Q: What does DD-RSH-CAM give for iron on the selenium site in β-GaSe (#194) (1 of 16 replaced) (remark: doubtful: the moment doesn't fit the electron count, so bands are partly filled on this k-mesh)?
A: The computed maximum gap around the Fermi energy is 0.517 eV, the computed energy separation between the highest filled and lowest empty states is 0.000 eV, the net magnetic moment of the simulation cell (spin only) is 3.5 Bohr magnetons and the maximum site-projected spin moment is 3.446 Bohr magnetons.
Experimentally, undoped GaSe (P63/mmc) has a band gap of 2.01 eV (295 K, photoluminescence peak).